Calculated properties

crystal	space group	system	theory	remark	result	experiment
Ni2Si	Fm-3m	(110) surface, 13.2 Å film	r2SCAN meta-GGA	doubtful: it includes the strain energy of another functional's geometry	γ_surf 1.7 J/m^2	-
GaAlAs2	#8	-	GGA-PBEsol	-	formation enthalpy -0.4 eV/atom	-
ScGe	Cmcm	-	DFT-LDA	-	average DOS within approximately ±0.2 eV of the Fermi level 0.514 states/eV per atom; ⟨v_F⟩ 4.299 10⁵ m/s	-
Cu2Al3	#164	-	GGA-PBE	-	cell parameter a 4.143 angstrom; cell length c 5.045 angstrom; D_calc 4.606 g/cm³; average distance from each atom to its closest neighbor 2.479 angstrom; minimum interatomic distance 2.468 angstrom	a = 4.106, c = 5.094 Å (powder)
Ta4Nb2CN2	#1	-	GGA-PBEsol	-	mean atomic volume 13 Å^3/atom	-
BaZnF4	Cmc21	-	GGA-PBEsol	-	theoretical band gap E_g 4.6 eV	-
perovskite barium zirconium trisulfide	-	(100) facet, slab thickness = 10.8 Å	GGA-PBE	-	E_vac − E_CBM 4.8 eV	-
FeNi2	#47	-	DFT-LDA	-	average DOS within approximately ±0.2 eV of the Fermi level 1.048 states/eV per atom; DOS spin polarization near E_F -61.56 %; largest local spin magnetic moment μ_spin 2.599 μB	-
zinc-blende cadmium monosulfide	-	-	PW91	doubtful: it includes the strain energy of another functional's geometry	formation enthalpy -0.6 eV/atom	formation enthalpy -147.6 kJ/mol (powder, 298 K, oxide melt drop solution calorimetry)
W2Mo2S5Se3	#156	-	PBE+D3(BJ)	-	cell parameter a 3.196 angstrom; cell length c 24.73 angstrom	-
SnGeO2	P4/nmm	neutral O vacancy (next to 4 Ge), 32-atom cell	HSEsol	-	theoretical widest band gap in the vicinity of the Fermi level 0.324 eV; theoretical energy gap between occupied and unoccupied states 0.324 eV	-
NbMnN	#109	(110) facet, slab thickness = 6.0 Å	GGA-PBE	-	average DOS within approximately ±0.2 eV of the Fermi level 0.695 states/eV per atom; DOS spin polarization near E_F -22.80 %	-
Hf2CN	P-1	Ta substituting for Hf (next to 2 C and 4 N), 1 in 16	GGA-PBEsol	-	average DOS within approximately ±0.4 eV of the Fermi level 0.231 states/eV per atom	-
GeO2 (germanium(IV) oxide)	#96	(001) facet, slab thickness = 9.1 Å	GGA-PBE	-	γ_surf 1.4 J/m^2	-
Zr8CN7	#12	B-on-N substitution (B(N)) (site 3 of 4), B doping level: 14.3%	GGA-PBE	-	average DOS within approximately ±0.4 eV of the Fermi level 0.292 states/eV per atom	-
YF3 (yttrium(III) fluoride)	#62	Ti-on-Y substitution (Ti(Y)), Ti doping level: 12.5%	GGA-PBE	-	cell parameter a 6.117 angstrom; lattice constant b 6.855 angstrom; cell length c 4.807 angstrom; doped-site bond distance d_avg, averaged over the 8 nearest neighbours 2.166 angstrom; relative variation of the volume per atom -2.445 %	-
NaAg2SbS4	#121	neutral Na-on-Sb antisite (Na(Sb)), 32 atoms per supercell, pure elements as reference	PET-OMat-S+D3(BJ) (machine-learned potential)	doubtful: it relaxed to a cell whose proportions differ from the given one's by over 8%	E_f 2.7 eV	-
BeZnSe2	I-42d	(110) surface, 5.8 Å film	PBEsol+D3(BJ)	-	ionization energy 6.0 eV	-
CuAl2-type Ta2Ni	#140	-	EAM (force field)	-	mean atomic volume 15 Å^3/atom	volume 15.69 Å³/atom (diffraction)
TaVO5	#11	(010) facet, slab thickness = 5.6 Å	LDA+U	-	ionization energy 7.0 eV	-
CoIrSi4	#123	(101) facet, slab thickness = 12.8 Å	GGA-PBE	-	work function 5.0 eV	-
cubic tripotassium antimonide	-	(110) facet, slab thickness = 5.9 Å	GGA-PBE	doubtful: it includes the strain energy of another functional's geometry	γ_surf 0.2 J/m^2	-
Hg4CdSeTe4	#160	(11-20) facet, slab thickness = 4.6 Å	PBE+D3(BJ)	-	ionization energy 5.1 eV	-
MgZnF4	#65	(100) facet, slab thickness = 6.7 Å	GGA-PBE	-	average distance from each atom to its closest neighbor 1.977 angstrom; extent of the slab's atomic coordinates along the surface normal 6.178 angstrom; minimum interatomic distance 1.909 angstrom	-